[DFT (LDA)] RbTi2SbO6 (Amm2, #38): average volume per atom = 12.1 Å³ per atom
[DFT-r2SCAN] hafnium monophosphide (HfP) (P63/mmc, #194): average volume per atom = 18.4 Å³ per atom
[DFT-HSE06] Rb2CuTaS4 (Fddd): average volume per atom = 29.2 Å³ per atom [measured: volume 28.19 Å³/atom (diffraction)]
[r2SCAN+rVV10] tin difluoride (SnF2) (P4/mbm, #127): average volume per atom = 16.5 Å³ per atom [measured: SnF2 (P212121): volume 18.11 Å³/atom (diffraction)]